Computed values

| Formula | Symmetry | System | Theory | Remark | Result | lab value |
|---|---|---|---|---|---|---|
| AlInSc2O6 | R3 | - | SevenNet-l3i5 (machine-learned potential) | - | compression modulus 171 GPa | - |
| Al3 As5 In2 | No. 8 | neutral missing In atom (v(In)) (site 2 of 2), 30-atom cell | DFT (PBEsol) | - | average outward movement of the atoms coordinating the defect site -0.395 Å; maximum host-atom displacement 0.459 Å | - |
| F4 I1 K1 | No. 69 | Se-for-I substitution (Se(I)), 1 in 4 | r2SCAN meta-GGA | - | substitution energy E_sub 0.25 eV | - |
| Al3 As3 In1 Sb1 | No. 8 | - | DFT-LDA | - | hole effective mass (harmonic mean over directions) 0.158 m_0 | - |
| C40 NbSi2 | P6222 | - | r2SCAN meta-GGA | - | length of lattice vector a 4.793 Å; c 6.576 Å | a = 4.785, c = 6.576 Å (CrSi2 type (C40), X-ray diffraction) |
| Al1 Ir2 Si2 | No. 164 | (10-10) surface, 10.7 Å film | DFT (PBEsol) | - | electronic density of states near the Fermi level (within about 0.2 eV) 0.372 states/eV per atom | - |
| Bi3 Sb1 Se1 Te5 | No. 8 | (0 1 0) surface, 6.5 Å film | DFT (PBE) | - | minimum nearest-neighbour distance 2.562 Å | - |
| Al1 In3 | No. 221 | - | PET-MAD-S 1.6 (machine-learned potential) | doubtful: the cell and its end members may not have kept one structure | ΔH_mix from the Fm-3m end members Al and In 134.4 meV per atom | - |
| C2 Ta1 Ti1 | No. 166 | - | DFT (PBEsol) | - | electronic density of states near the Fermi level (within about 0.2 eV) 0.294 states/eV per atom; average Fermi velocity 6.818 10⁵ m/s | - |
| Ba3 S4 Sr1 | No. 221 | Rb-for-Sr substitution (Rb(Sr)), 1 in 4 | DFT (PBE) | - | length of lattice vector a 6.394 Å; mean dopant-site bond length (CN = 6) 3.405 Å; ΔV_atom/V_atom 1.398 % | - |
| RuRhAl2 | P4/mmm | (110) surface, 8.5 Å film | DFT (PBE) | - | electronic density of states near the Fermi level (within about 0.2 eV) 0.688 states/eV per atom | - |
| Al1 N1 | No. 216 | (1 1 0) surface, 15.5 Å film | r2SCAN meta-GGA | - | ionization potential 5.82 eV | Al1 N1 (P63mc): ionisation energy = 9.5 eV (air-exposed epitaxial film, unchanged after sputter and anneal, synchrotron ARUPS) |
| BiSbSeTe2 | R3m | sheet, 2 layers | PBE+D3(BJ) | doubtful | EA 4.43 eV | - |
| Cd1 O4 Zn3 | No. 8 | (0 1 0) surface, 8.3 Å film | DFT (PBE) | - | ionization potential 5.84 eV | - |
| Pb3ZrTi2O9 | P4mm | neutral O vacancy (site 1 of 6), 30-atom cell, from the pure elements | SevenNet-0 (machine-learned potential) | - | E_f 5.38 eV | - |
| Ni1 Sb2 | No. 58 | (0 1 0) surface, 9.6 Å film | DFT (PBE) | - | WF 4.53 eV | - |
| Th3Ge2 | P4/mbm | (101) surface, 7.3 Å film | r2SCAN meta-GGA | - | surface energy 1.52 J/m^2 | - |
| body-centered cubic Mo | - | - | PET-MAD-S 1.6 (machine-learned potential) | - | v_L (polycrystal) 5.547 km/s; S-wave velocity of the polycrystalline material 3.182 km/s; Debye temperature from elastic constants 419.3 K | longitudinal speed of sound = 6.25 km/s (polycrystal, 295 K), transverse speed of sound = 3500 m/s (polycrystal), Debye temperature = 377 K (b.c.c., 298 K) |
| Pt1 Si4 Ti1 Zr2 | No. 6 | As-for-Si substitution (As(Si)) (site 2 of 4), under -2% of biaxial strain in the (001) plane (on the ordered crystal's own axes), 6.25% As | DFT (PBEsol) | doubtful: the average over energy may be far from the value at the Fermi level itself, and can even change the other way | electronic density of states near the Fermi level (within about 0.4 eV) 0.539 states/eV per atom | - |
| beta-AlF3 | - | - | DFT (PBE) | - | ΔE_f -3.52 eV atom⁻¹ | AlF3 (R-3c): formation enthalpy = -356.3 kcal/mol (298 K) |
| ScZnInO4 | R3m | neutral Zn-on-In antisite, 28-atom cell, from the pure elements | PET-OMat-S (machine-learned potential) | - | E_f 2.40 eV | - |
| Pt1 Si1 Zr1 | No. 216 | Lu-for-Zr substitution (Lu(Zr)), 1 in 8 | DFT (PBEsol) | - | calculated largest spacing between adjacent energy levels near the Fermi level 1.248 eV; calculated electronic gap between occupied and empty levels 0.000 eV | - |
| InGaPAs | Cm | (010) surface, 6.2 Å film | PBE+D3 | - | ionization potential 5.41 eV | - |
| Ge1 N8 Si2 Sn3 | No. 6 | neutral missing N atom (v(N)) (site 6 of 8), 28-atom cell, from the pure elements | DFT (PBE) | doubtful: it includes the strain energy of another functional's geometry | E_f 1.26 eV | - |
| Ge4 Pd1 Pt3 Ti4 | No. 215 | neutral Pd-on-Ge antisite defect (Pd(Ge)), 24-atom cell, from the pure elements | vdW-DF-C09 | doubtful: it includes the strain energy of another functional's geometry | E_f 2.51 eV | - |
| Cl4 Pd1 Pt1 | No. 7 | sheet, 1 layer | HSE06@PBE | doubtful | EA 4.77 eV | - |
| Al4 Ga1 N5 | No. 12 | neutral missing Al atom (v(Al)) (site 2 of 2), 30-atom cell, from the pure elements | MACE-MPA-0 (machine-learned potential) | - | E_f 5.61 eV | - |
| Al5 As3 P1 Sb1 | No. 160 | - | DFT (PBE) | doubtful | electron band mass 0.35 m_0 | - |
| Pb4 S3 Sn1 Te2 | No. 107 | (0 1 0) surface, 12.5 Å film | r2SCAN+rVV10 | - | calculated minimum direct band gap 0.622 eV | - |
| Janus SnSSe | P3m1 | sheet, 3 layers | DFT-LDA | - | calculated minimum direct band gap 0.926 eV | - |
| Co1 Cu1 | No. 10 | - | SevenNet-0 (machine-learned potential) | - | volume 11.4 Å³ per atom | - |
| Ir1 Ta1 Te4 | - | sheet | optB88-vdW | - | EA 4.50 eV | - |